Simulation summary

compound	symmetry	system	theory	remark	result	lab value
4H-tin disulfide	P63mc	neutral Vac(S) (site 2 of 2), 24-atom simulation cell	HSE06@PBE	-	calculated max. energy gap near E_F 1.195 eV; calculated energy of the lowest unoccupied state relative to the highest occupied state 1.195 eV	undoped SnS2 (4-layer polytype, P63mc): band gap 2.22 eV (optical absorption)
GaAl5As6	Pmm2	neutral As vacancy (site 1 of 4), 24-atom cell	GGA-PBE	doubtful: the moment doesn't fit the electron count, so bands are partly filled on this k-mesh	M_tot per cell 0.888 Bohr magnetons; maximum local spin moment 0.077 Bohr magnetons	-